First-principles data

Crystal; Symmetry; System; Theory; Remark; Result; observed
Ge2 Si2 Ta1 Ti1; No. 5; -; DFT-r2SCAN; -; volume 15 Å³/atom; -
SnSSe; -; sheet, -2.4% uniaxial strain along a shortest lattice vector; optB88-vdW; doubtful; electron affinity 6.0 eV; -
Hf1 Mo1 N3 Zr1; No. 156; -; r2SCAN+rVV10; -; density of states within about 0.4 eV of the Fermi level 0.482 states/eV per atom; -
Ca1 Nd1 O5 V2; No. 123; -; PET-OMat-S (machine-learned potential); -; "elastic constant C44 28.34 GPa; Poisson's ratio (Hill average) 0.364; longitudinal speed of sound in a polycrystal 5.901 km/s; transverse speed of sound in a polycrystal 2.726 km/s; elastic Debye temperature 388.5 K"; -
Ba1 P1 Te3; No. 14; -; MACE-MPA-0 (machine-learned potential); -; lowest optical phonon at the zone centre (negative if imaginary) 30.03 cm⁻¹; -
Ca1 Pb1 S6 Zr2; No. 25; -; DFT-PBEsol; -; formation energy -1.3 eV/atom; -
ε-FeSi; P213; +2% biaxial strain in the (111) plane, other dimensions held; r2SCAN+rVV10; -; "energy relative to the unstrained cell 15.20 meV/atom; mean in-plane stress, positive in tension 11.05 GPa"; -
perovskite calcium manganite; No. 62; nonmagnetic calculation; DFT-PBE; -; energy relative to the ferromagnetic start 1042 meV per Mn atom; -
Ca2 F6 Mg1; No. 71; -; SevenNet-0 (machine-learned potential); -; formation energy -3.7 eV/atom; -
C3 Pb2 Si3 Sn2; No. 160; lattice fixed to that of Ge2Si3C3Sn2; DFT-PBEsol; -; "mean distance to the nearest neighbour 2.148 Å; mean distance from the Pb site to its first shell of neighbours 2.763 Å"; -
Al1 In1 N3 Sc1; No. 44; -1.5% [001] uniaxial strain; DFT-PBEsol; -; "longest distance from Sc to its first shell of neighbours 2.264 Å; mean transverse strain 0.361 %"; -
C1 N1 Ta1 Zr1; No. 123; -; DFT-PBEsol; -; "elastic constant C13 105.7 GPa; elastic constant C33 744.9 GPa; elastic constant C44 163.2 GPa; Poisson's ratio (Hill average) 0.233; longitudinal speed of sound in a polycrystal 7.158 km/s; transverse speed of sound in a polycrystal 4.224 km/s"; -
Al10 Cu1 Pt4; No. 139; -; DFT-PBE; -; computed band gap 0.0 eV; -
Ni2 Pd1 Pt1; No. 139; -; DFT-PBE; -; "Drude plasma energy (along c) 5.697 eV; resistivity times mean free path, ρλ (mean over directions) 6.010 10⁻¹⁶ Ω m²; resistivity times mean free path, ρλ (in the basal plane) 5.707 10⁻¹⁶ Ω m²; resistivity times mean free path, ρλ (along c) 6.727 10⁻¹⁶ Ω m²"; -
TlCl; Cmcm; -; DFT-PBE; -; volume 33 Å³/atom; TlCl (Pm-3m): volume = 29.68 Å³/atom (diffraction)
Mo2Se3Te; P3m1; -; PBE+D3(BJ); -; lowest optical phonon at the zone centre (negative if imaginary) 30.39 cm⁻¹; -
Al1 As4 In3; No. 160; under biaxial strain of +0.75% in the (0001) plane; DFT-PBE; -; volume 28 Å³/atom; -
Al1 N6 Sc4 Y1; No. 6; -; DFT-HSE06; -; computed band gap 1.2 eV; -
vanadium aluminum carbide MAX phase; No. 194; -; DFT-PBEsol; -; volume 12 Å³/atom; -
Hf1 N3 Ti1 V1; No. 107; under biaxial strain of -2.4% in the (001) plane; MACE-MPA-0 (machine-learned potential); -; volume 10 Å³/atom; -
Cu1 Ir2; No. 140; -; DFT-PBEsol; without LO-TO splitting; highest zone-center phonon 461 cm-1; -
rutile titanium dioxide; No. 136; under biaxial strain of +1% in the (001) plane; DFT (LDA); without LO-TO splitting; highest zone-center phonon 797 cm-1; unstrained TiO2 (rutile, P42/mnm): highest zone-centre phonon = 826 cm⁻¹ (B2g, highest Raman-active mode)
Au2 Bi1; No. 194; under an applied pressure of 0.5 GPa; WC; -; density of states within about 0.2 eV of the Fermi level 0.367 states/eV per atom; -
Al1 Ga1 N2; No. 156; -; DFT (LDA); -; formation energy -1.3 eV/atom; -